[RPBE] trigonal W4S3Se5 (P3m1, trigonal), P3m1 configuration, 15% heteroatomic pairs (remark: doubtful: it includes the strain energy of another functional's geometry): ΔHf = -0.5 eV per atom
[MACE-MPA-0 (machine-learned potential)] monoclinic In2GaPAs2 (Cm, monoclinic), uniaxial strain ε = -1% along [001]: volume per atom = 27 Å³/atom
[PBE] orthorhombic Ga3AlP2As2 (Amm2, orthorhombic), uniaxial strain ε = +1.2% along [010]: energy relative to the unstrained structure = 1.025 meV/atom, uniaxial stress (tension positive) = 1.365 GPa
[r2SCAN] tetragonal PdAg3 (I4/mmm, tetragonal), uniaxial strain ε = +3% along [001]: average DOS within approximately ±0.2 eV of the Fermi level = 0.277 states/eV per atom, Fermi-surface average of vF = 10.66 10⁵ m/s
[PBE] orthorhombic SrTiO3 (Amm2, orthorhombic), same cell size and shape as BaTiO3: lowest Γ-point phonon frequency excluding acoustic modes (imaginary reported as negative) = -50.44 cm^-1, mean clamped-ion dielectric constant = 5.198, isotropically averaged refractive index n(λ → ∞) = 2.280 [experiment: unstrained SrTiO3 (Pm-3m): refractive index 2.4028 (at 600 nm); unstrained SrTiO3 (cubic perovskite, Pm-3m): electronic permittivity 5.1 (single crystal, ellipsometry)]
[r2SCAN] tetragonal CdHgSe2 (P4/mmm, tetragonal), initial space group Amm2: density = 8.345 g/cm3, mean nearest-neighbour (NN) spacing = 2.858 angstrom, length of lattice vector a = 4.049 angstrom, c-axis length = 5.716 angstrom, min. NN distance for Hg = 2.858 angstrom
[PBE] tetragonal RbSbRu2O6 (P4/mmm, tetragonal): average DOS within approximately ±0.2 eV of the Fermi level = 0.447 states/eV per atom
[RPBE] tetragonal V2Se8I (I422, tetragonal): volume per atom = 29 Å³/atom
[PBEsol] trigonal TiNbW2Co8 (P3m1, trigonal): volume per atom = 12 Å³/atom
[LDA] rhombohedral Li4AgInSn2 (R-3m, rhombohedral): calculated E_gap = 0.0 eV
[GFN1-xTB (tight binding)] rhombohedral In3AlN4 (R3m, rhombohedral): volume per atom = 16 Å³/atom
[r2SCAN] orthorhombic CsRbSr2Cl6 (Amm2, orthorhombic), biaxially strained by +1% in the (001) plane: volume per atom = 33 Å³/atom